DFT results

Compound; Symmetry; Case; Method; Result; experiment
LiVSe2; R-3m; -; PET-OMat-S (machine-learned potential); atomic volume 18.6 A^3/atom; -
Ge3Si3N8; R3; -; PBEsol; "G_H 121.1 GPa; Young's modulus E in the Hill approximation 308.8 GPa; C11 423.5 GPa; C12 144.8 GPa; C13 114.3 GPa"; -
LuInO3; Pnma; -; PBE+D3; atomic volume 13.1 A^3/atom; -
half-Heusler LaPtBi; -; -; PET-OMat-S (machine-learned potential); "isotropic aggregate V_P 3.414 km s⁻¹; S-wave velocity of the polycrystalline material 1.803 km s⁻¹; elastic-constant Debye temperature T_D 197.1 K"; -
SnSi4Ge11; Pm; +2% biaxial strain in the (010) plane; PBEsol; atomic volume 23.5 A^3/atom; -
Ga2In3P5; Imm2; -; HSE06@PBE; theoretical smallest direct gap 1.716 eV; -
PbHgSSe; Pmm2; at 4.5 GPa; PBE+D3; "density of states within about 0.2 eV of the Fermi energy 0.210 states/eV per atom; Fermi velocity averaged over the Fermi surface 7.522 10⁵ m/s"; -
Cd4HgS5; Imm2; +3% biaxial strain in the (001) plane; PET-MAD-S 1.6+D3(BJ) (machine-learned potential); lowest q = 0 optical phonon frequency ν_opt (minus sign if imaginary) 27.95 cm^-1; -
Zr2Se3S; -; two-dimensional structure, +1.5% biaxial strain in its plane; PBE; conduction band minimum below the vacuum level 5.17 eV; -
Pt2GeSi; P21/m; -; SevenNet-0 (machine-learned potential); "G_H 12.41 GPa; Young's modulus E in the Hill approximation 35.97 GPa"; -
sinoite (Si2N2O); -; +2% uniaxial strain along [001]; PBEsol+D3(BJ); atomic volume 11.8 A^3/atom; unstrained Si2N2O (Cmc21): volume 11.76 Å³/atom (diffraction)
BaSc2TiO6; R32; -; r2SCAN; formation energy from the elements -3.35 eV per atom; -